compound; space group; experiment; functional; result
manganese iron hydride (Mn4FeH3); C2/m, #12; -; DFT-r2SCAN; "largest atomic magnetic moment 2.88 μ_B; μ_0M 0.00 T; magnitude of the spin polarization at the Fermi level 0.0 %; FM stabilisation energy against the most favourable competing order -56.6 meV per magnetic atom"
cobalt palladium oxide (CoPdO4); Fdd2, #43; -; DFT-r2SCAN; "largest atomic magnetic moment 0.55 μ_B; μ_0M 0.21 T; magnitude of the spin polarization at the Fermi level 100 %; FM stabilisation energy against the most favourable competing order 21 meV per magnetic atom"
intermetallic Zr3CoZn2; P4/mmm, #123; -; DFT-r2SCAN; "largest atomic magnetic moment 1.63 μ_B; μ_0M 0.00 T; magnitude of the spin polarization at the Fermi level 0.0 %; FM stabilisation energy against the most favourable competing order -13 meV per magnetic atom"
iseite (Mn2Mo3O8); -; ordered moment = 4.2 μB (for Mn, with the two Mn sites' moments constrained to be equal, at 2 K, by neutron diffraction, on a powder); r²SCAN+U; "largest atomic magnetic moment 4.17 μ_B; μ_0M 0.00 T; FM stabilisation energy against the most favourable competing order -12 meV per magnetic atom"